Calculated properties

NiBa3O4 (space group R-3c, No. 167) by PBEsol => formation energy per atom -2.2 eV/atom
MgCN2 (space group R-3m, No. 166) by CHGNet 0.3.0 (machine-learned potential) => mean atomic volume 11 Å³ per atom
A15 AuV3, +1.6% biaxial strain in the (110) plane by PET-MAD-S 1.6 (machine-learned potential) => strain energy per atom 5.133 meV atom⁻¹, average of the two in-plane principal stresses (tension taken as positive) 3.606 GPa
CoCu2GeSe4 (space group I-42m, No. 121) by PBEsol => maximum atom-resolved spin moment 1.790 μB
Pt3BaO6 (space group Cmmm, No. 65) by LDA (remark: doubtful: it includes the strain energy of another functional's geometry) => formation energy per atom -1.2 eV/atom
SrHOBr (space group P63mc, No. 186) by r2SCAN => formation energy per atom -2.2 eV/atom
MgSc3Pd2 (space group P4/mmm) by HSE06 => computed VBM–CBM gap 0.0 eV
FeB2O4 (space group C2/c, No. 15) by MS-B86bl (remark: not the ground state) => formation energy per atom -1.9 eV/atom
WF3 (space group C2/m), +2.4% biaxial strain in the (001) plane, other dimensions held by optB86b-vdW => computed smallest valence-to-conduction band gap at the same k-point 0.570 eV
AlVO4 (space group F-43m), -1% biaxial strain in the (001) plane by r2SCAN => mean atomic volume 21 Å³ per atom
AlW5N6 (space group P3m1, No. 156) by PET-OMat-S (machine-learned potential) => mean atomic volume 12 Å³ per atom
Hf6TeSe3 (space group Amm2) by SCAN => DOS within ~0.2 eV of E_F 0.295 states/eV per atom
InLaMgSr (space group P4mm, No. 99) by PBEsol => Debye temperature from elastic constants 192.6 K
LiAcSbH (space group P3m1) by M05 => computed VBM–CBM gap 2.0 eV
AuMgRbS2 (space group Cmme, No. 67) by vdW-DF-C09 => mean atomic volume 24 Å³ per atom
BiSrBaSbO6 (space group Cm, No. 8) by MS1 => mean atomic volume 15 Å³ per atom
InLi3Na2O4 (space group C2, No. 5) by PBEsol (remark: doubtful) => harmonic mean of the directional hole effective masses 1.567 m₀
MgSiO3 (space group R32, No. 155), at 6 GPa by r2SCAN => mean atomic volume 8 Å³ per atom [expt.: MgSiO3 (Pbca) at ambient pressure: volume 10.42 Å³/atom (diffraction)]
PbP (space group R3m, No. 160) by HSE06 => computed VBM–CBM gap 0.0 eV
Zn2AgAu2Ca (space group P-3m1, No. 164), -1% biaxial strain in the (0001) plane by r2SCAN+SOC => mean atomic volume 19 Å³ per atom
SnNiF6 (space group R-3, No. 148), -1% uniaxial strain along [0001] by vdW-DF-C09 (remark: doubtful: it relaxed to a cell whose proportions differ from the given one's by over 8%) => net magnetization 0.2 μ_B/atom
Zn2CdO3 (space group Imm2, No. 44) by LDA (remark: doubtful: the gap is so narrow that the bands may be crossed or inverted) => computed smallest valence-to-conduction band gap at the same k-point 0.054 eV
TiSn2S2Se4 (space group P-3m1, No. 164), +3% biaxial strain in the (0001) plane, other dimensions held by r2SCAN+D3(BJ) => nearest-neighbor distance averaged over all atoms 2.646 Å, min. Se–1NN distance 2.709 Å, d_max from Se to its first coordination shell 2.710 Å
Mo3Ti3C4N2 (space group P4mm, No. 99) by HISS => computed VBM–CBM gap 0.0 eV